CdCrSeTe [R3m]; PET-OMat-S (machine-learned potential); softest optical mode frequency at q = 0 (negative if unstable) 31.47 cm-1
ScNbVMo [Pm], +2.25% uniaxial strain along [100], other dimensions held; GGA-PBE; mean nearest-neighbour (NN) spacing 2.714 angstrom; minimum first-shell distance around Sc 2.804 angstrom; longest Sc–neighbour distance in the first coordination sphere 3.550 angstrom
Pd; rSCAN; elastic constant C44 65.58 GPa; ν (Hill average) 0.395; aggregate compressional wave velocity VP 4.549 km s⁻¹; transverse acoustic velocity vT in polycrystalline form 1.893 km s⁻¹; θD from elastic constants 259.0 K; vs experimental value: C44 = 72 GPa (single crystal), Poisson's ratio = 0.394 (fcc), longitudinal speed of sound = 4372 m/s (polycrystal, 293 K), transverse speed of sound = 2.005 km/s (cubic, 0 K), Debye temperature = 274 K (compiled low-temperature limit)
O₂Si [P3₂21], P = 9 GPa; rigid-ion Morse (force field); cell volume per atom 10.9 Å3/atom; vs experimental value: O2Si (P3121) at ambient pressure: volume = 12.56 Å³/atom (diffraction)
Ge2ZrTiO8 [P2], +1.5% biaxial strain in the (001) plane; GGA-PBE; cell volume per atom 12.2 Å3/atom
Co₃NiO₈Zn₂ [R3̄m]; PBE+U; largest single-site spin moment (m_max) 1.510 Bohr magnetons
BaO₆PbTi₂ [P4/mmm]; HSE; calculated E_gap 3.12 eV
O₃Sb₂ [P3̄m1]; HSE06@PBE; calculated E_gap 1.24 eV; vs experimental value: O3Sb2 (phase not stated): band gap = 4.2 eV
MnNiPdPt [Pmmm], [001]–[100] shear strain: +3.6%; LDA; N(E) within ~0.2 eV of EF 1.095 states/eV per atom; average electron speed at the Fermi level 2.819 10⁵ m/s; spin polarization near the Fermi level 19.00 %; largest single-site spin moment (m_max) 3.293 Bohr magnetons
SnSiSSe3 [P3m1]; r2SCAN+D3(BJ); cell volume per atom 23.0 Å3/atom
MgCdCr4Se8 [F-43m], no spin; GGA-PBEsol; cell volume per atom 19.8 Å3/atom
SrPbTi2O6 [Pmm2], +3.6% uniaxial strain along [010]; SevenNet-l3i5 (machine-learned potential); strain-induced change in total energy 3.660 meV atom⁻¹; applied uniaxial stress (σ > 0 for tension) 2.198 GPa
wurtzite SZn [P6₃mc]; GGA-PBEsol; cell volume per atom 19.3 Å3/atom; vs experimental value: volume = 19.81 Å³/atom (diffraction)
rhombohedral AlLaO₃, uniaxial strain ∥ [11̄00]: +2.4%; LAK; calculated lowest direct band-gap energy E_dir 4.311 eV; vs experimental value: unstrained AlLaO3 (perovskite, R-3c): band gap = 5.6 eV
O₃SZr₂ [Pmm2], (001)-plane biaxial strain: +2%; GGA-PBE; longest S–neighbour distance in the first coordination sphere 2.776 angstrom; strain perpendicular to the (001) plane -2.616 %
CdCl₂, 2D slab, biaxially strained in plane by -1%; GGA-PBEsol; mean nearest-neighbour (NN) spacing 2.620 angstrom; thickness excluding van der Waals radii 2.900 angstrom; minimum first-shell distance around Cl 2.620 angstrom; longest Cl–neighbour distance in the first coordination sphere 2.620 angstrom